| crystal | symmetry | method | remark | volume [A^3/atom] | experiment |
|---|---|---|---|---|---|
| KPb2Cl5 | P2_1/c | MS2 | it relaxed far from the starting structure | 27.6 | volume = 27.44 Å³/atom (diffraction) |